Task: estimate the HSE result for LaFeGe2O7 (P21/c).
Answer: sizes of the largest moments within atomic spheres (Fe) 3.94 μB and sizes of the largest moments within atomic spheres (O) 0.13 μB

Task: estimate the HSE result for SrCrF6 (Fm-3m).
Answer: sizes of the largest moments within atomic spheres (Cr) 1.63 μB

Q: What does HSE give for LiCr2TiO6 (P1)?
A: The sizes of the largest moments within atomic spheres (Cr) is 2.42 μB.

Task: estimate the HSE result for Na2(HF2)F2 (No. 10).
Answer: sizes of the largest moments within atomic spheres (F) 0.48 μB

Q: What does HSE give for Sr5Cr5O14 (No. 166)?
A: The sizes of the largest moments within atomic spheres (Cr) is 2.34 μB.

Q: What does HSE give for Mn3FeCr8O16 (Cm)?
A: The sizes of the largest moments within atomic spheres (Mn) is 4.04 μB, the sizes of the largest moments within atomic spheres (Fe) is 3.34 μB and the sizes of the largest moments within atomic spheres (Cr) is 2.47 μB.

Task: estimate the HSE result for ZnGaF6 (No. 148).
Answer: sizes of the largest moments within atomic spheres (Zn) 0.31 μB and sizes of the largest moments within atomic spheres (F) 0.17 μB

Q: What does HSE give for GaCrTiO6 (P42nm)?
A: The sizes of the largest moments within atomic spheres (Cr) is 1.04 μB.

Q: What does HSE give for cubic LaTiO3 (No. 221)?
A: The sizes of the largest moments within atomic spheres (Ti) is 0.60 μB.
Experimentally, LaTiO3 (orthorhombic perovskite, GdFeO3-type, Pnma) has an ordered moment of 0.57 μB (for Ti, neutron powder diffraction).

Task: estimate the HSE result for CuP2O6 (No. 15).
Answer: sizes of the largest moments within atomic spheres (Cu) 0.80 μB

Q: What does HSE give for CaPtF5 (No. 15)?
A: The sizes of the largest moments within atomic spheres (Pt) is 0.52 μB.

Q: What does HSE give for FeIn2PuO8 (No. 65)?
A: The sizes of the largest moments within atomic spheres (Fe) is 3.95 μB, the sizes of the largest moments within atomic spheres (Pu) is 1.41 μB and the sizes of the largest moments within atomic spheres (O) is 0.11 μB.

Q: What does HSE give for NaCeF4 (I41/amd)?
A: The sizes of the largest moments within atomic spheres (Ce) is 0.94 μB.

Q: What does HSE give for CsFeSbF6 (No. 1)?
A: The sizes of the largest moments within atomic spheres (Fe) is 3.37 μB.

Q: What does HSE give for monoclinic Fe2(SO4)3?
A: The sizes of the largest moments within atomic spheres (Fe) is 4.10 μB.
In the lab, it shows an ordered moment of 4.52 μB (monoclinic, for Fe, 4.2 K, both Fe sites constrained equal, powder neutron diffraction).

Task: estimate the HSE result for Fe2ZrF8 (No. 12).
Answer: sizes of the largest moments within atomic spheres (Fe) 3.44 μB

Q: What does HSE give for KBiCu2F8 (No. 97)?
A: The sizes of the largest moments within atomic spheres (Cu) is 0.81 μB.

Task: estimate the HSE result for Ba2BiNiO6 (No. 225).
Answer: sizes of the largest moments within atomic spheres (Ni) 1.32 μB

Q: What does HSE give for RaNiAtO6 (No. 5)?
A: The sizes of the largest moments within atomic spheres (Ni) is 0.91 μB.

Q: What does HSE give for FeBr3 (No. 1)?
A: The sizes of the largest moments within atomic spheres (Fe) is 3.86 μB and the sizes of the largest moments within atomic spheres (Br) is 0.19 μB.
As measured, FeBr3 (R-3) has an ordered moment of 4.9 μB (single crystal, for Fe, 4.8 K, single-crystal neutron diffraction).

Task: estimate the HSE result for CdMn2Cl6 (P-31m).
Answer: sizes of the largest moments within atomic spheres (Mn) 4.51 μB

Task: estimate the HSE result for Pb2MnPuO6 (No. 12).
Answer: sizes of the largest moments within atomic spheres (Mn) 3.33 μB, sizes of the largest moments within atomic spheres (Pu) 2.68 μB and sizes of the largest moments within atomic spheres (O) 0.14 μB

Task: estimate the HSE result for KNa2VBr6 (No. 146).
Answer: sizes of the largest moments within atomic spheres (V) 1.86 μB

Q: What does HSE give for perovskite KCuF3 (No. 140)?
A: The sizes of the largest moments within atomic spheres (Cu) is 0.81 μB.
As measured, KCuF3 (I4/mcm) has an ordered moment of 0.54 μB (tetragonal D4h^18, for Cu, 4.2 K).